According to DFT-LDA, wurtzite zinc monosulfide (P63mc, hexagonal) (-3% axial strain along [11-20] at fixed cross-section) has a computed minimum direct band gap of 2.029 eV. Measurements on unstrained ZnS (2H, P63mc) find a band gap of 3.91 eV (2 K, gap at Gamma). According to GW (G₀W₀@PBE), rutile hafnium(IV) oxide ((001) in-plane biaxial strain of +2%) has a computed minimum direct band gap of 5.585 eV. When unstrained HfO2 (phase not stated) is measured, the smallest direct gap is 5.9 eV. According to HSE06@PBE, Ge5STe4 (Cm, monoclinic) has a computed minimum direct band gap of 0.973 eV. At the DFT-LDA level, Ba2HfO4 (I4/mmm) (at 4 GPa) shows a computed minimum direct band gap of 3.548 eV. At the B3LYP level, InAlS3 (Cm, monoclinic) shows a computed minimum direct band gap of 3.186 eV. At the HSE06@PBE level, HfZrSe4 (P21/m) (-2% uniaxial strain along [100]) shows a computed minimum direct band gap of 1.588 eV. At the SCAN level, MgZn2O3 (I-4m2, tetragonal) ((100) in-plane biaxial strain of +0.5%) shows a computed minimum direct band gap of 1.857 eV. In the lab, MgZn2O3 (alloy, P63mc) shows a band gap of 3.99 eV (film, optical transmission). At the HSE06@PBE level, beta-B2HfO5 (+6.75% shear deformation between [001] and [010]) shows a computed minimum direct band gap of 6.465 eV. According to HSEsol, Si2CO6 (C2, monoclinic) has a computed minimum direct band gap of 8.305 eV. According to HSE06 hybrid DFT, rock-salt scandium(III) nitride (Fm-3m, cubic) (+0.75% shear deformation between [001] and [110]) has a computed minimum direct band gap of 2.001 eV. When unstrained ScN (rock-salt, Fm-3m) is measured, the smallest direct gap is 2.1 eV. According to PBE0, rock-salt lithium chloride ((110) in-plane biaxial strain of -2%) has a computed minimum direct band gap of 8.768 eV. Measurements on unstrained LiCl (Fm-3m) find a band gap of 9.4 eV. According to HSE06@PBE, Ag3YBr6 (Fm-3m, cubic) (fixed Na3YBr6 cell) has a computed minimum direct band gap of 2.107 eV.